Calculated properties

Q: What does r²SCAN give for a vanadium-on-Mo substitution (site 1 of 3) in MoSTe [No. 8] (1-in-9 replacement) (remark: doubtful: it includes the strain energy of another functional's geometry)?
A: The ΔE_sub is 0.13 eV.

Q: What does rev-vdW-DF2 give for a Sn-on-Bi substitution in GeBiSbSe4 [No. 160] (1-in-4 replacement)?
A: The cell length a is 4.039 Å, the c lattice constant is 38.95 Å, the avg. dopant–NN distance (6 neighbors) is 2.950 Å and the change in average atomic volume is -1.373 %.

Task: estimate the r²SCAN result for a neutral missing O atom in rutile-type SiO2 (24 atoms/cell).
Answer: computed max. energy gap near E_F 4.235 eV and computed highest occupied to lowest unoccupied eigenvalue gap 4.235 eV
In experiments on undoped SiO2 (P42/mnm), the optical gap is 8.75 eV (single crystal, 290 K, optical absorption threshold).

Task: estimate the r²SCAN result for Ga substituting for Al in RuCuAl2 [P4/mmm] (1 in 16).
Answer: density of states N(E) averaged over approximately E_F ± 0.4 eV 0.275 states/eV per atom

Task: estimate the MACE-MPA-0 (machine-learned potential) result for defect chalcopyrite Ga2ZnSe4.
Answer: formation energy from the elements -0.66 eV per atom

Task: estimate the GGA-PBEsol result for a (0001) film of ScCd3 (about 10 Å thick).
Answer: work function φ 4.01 eV

Task: estimate the MS2 result for an Al-on-Si substitution (site 1 of 8) in ordered Ta0.5Nb0.5Si2 [No. 3] (Al doping level: 8.33%).
Answer: density of states N(E) averaged over approximately E_F ± 0.4 eV 0.285 states/eV per atom

Task: estimate the GGA-PBE result for Ga4SbAs3 [P-43m].
Answer: maximum zone-centre vibrational frequency of the computational cell 238.0 1/cm and energy relative to the composition-weighted average of GaSb and GaAs in their F-43m forms 24.55 meV per atom

Task: estimate the SevenNet-l3i5 (machine-learned potential) result for AlGaTeO6 [No. 113].
Answer: bulk modulus B 183 GPa

Q: What does MACE-MPA-0 (machine-learned potential) give for Nb2ZrCN2 [No. 71]?
A: The lowest q = 0 optical phonon frequency ν_opt (minus sign if imaginary) is 100.8 1/cm.

Q: What does GGA-PBE give for the (11-20) surface of ScAlN2 [P3m1] (6.7 Å film)?
A: The CBM depth below vacuum is 2.17 eV.

Task: estimate the HSE result for a Pb-on-In substitution (site 1 of 2) in In2CuAgTe4 [No. 82] (1-in-8 replacement).
Answer: maximum local spin moment 0.096 Bohr magnetons

Q: What does GGA-PBE give for ordered InP0.75Sb0.25 [No. 121] (remark: doubtful: it includes the strain energy of another functional's geometry)?
A: The formation energy from the elements is -0.19 eV per atom.

Task: estimate the r2SCAN+rVV10 result for the (10-10) facet of Sn3Cu2AuNi6 [No. 164] (7.3 Å thick film) (remark: doubtful: it includes the strain energy of another functional's geometry).
Answer: surface energy per unit area 1.64 J m⁻²

Task: estimate the SCAN result for a sheet of InSb3Se4TeS (remark: doubtful: it includes the strain energy of another functional's geometry).
Answer: formation energy from the elements -0.25 eV per atom

Task: estimate the PBE+rVV10L result for the (001) surface of Co2P [Pnma] (6.5 Å film).
Answer: work function φ 4.93 eV

Task: estimate the r²SCAN result for an As-on-Sb substitution in ordered Zr0.5Ti0.5AlSb [No. 22] (As doping level: 12.5%).
Answer: density of states N(E) averaged over approximately E_F ± 0.4 eV 0.420 states/eV per atom

Q: What does DFT-LDA give for HgPdCs2I3Cl3 [No. 42]?
A: The mean clamped-ion dielectric constant is 5.271 and the polarization-averaged long-wavelength refractive index is 2.296.

Q: What does MACE-MPA-0 (machine-learned potential) give for Ca2Ni5Zn5 [P-3m1]?
A: The volume per atom is 15.4 Å³/atom.

Q: What does HSE06@PBE give for the (11-20) facet of ordered Ba0.5Sr0.5F2 [No. 166] (4.3 Å thick film)?
A: The computed minimum vertical band gap is 7.733 eV.

Task: estimate the GGA-PBE result for the (100) facet of tetragonal YOCl [No. 129] (7.8 Å thick film).
Answer: CBM depth below vacuum 1.77 eV

Q: What does MACE-MPA-0 (machine-learned potential) give for VNb2ScB4 [No. 38]?
A: The bulk modulus B is 248 GPa.

Q: What does DFT-LDA give for FeNaO2 [No. 166]?
A: The cell length a is 2.865 Å, the c lattice constant is 15.25 Å, the mass density is 5.095 g/cm^3, the mean nearest-neighbour distance is 2.010 Å and the shortest interatomic distance is 1.922 Å.
In the lab, it shows a = 3.03, c = 15.96 Å (F5_1 type). In the lab, FeNaO2 (phase not stated) shows a density of 4.05 g/cm³.

Task: estimate the HSE06@PBE result for the (100) facet of Nb2CO2Se [No. 4] (10.9 Å thick film).
Answer: CBM depth below vacuum 5.23 eV